DFT results

La$_{2}$Sn$_{2}$O$_{7}$ (C2/m) | r²SCAN+rVV10 | E$_{f}$ -2.6 eV/atom [observed: La2Sn2O7 (Fd-3m): formation enthalpy -2.912 eV/atom (drop solution calorimetry with the oxides' enthalpies)]
W$_{3}$Al$_{2}$GeSi$_{3}$ (C2), (20-1) slab | r2SCAN meta-GGA | vacuum work function 4.4 eV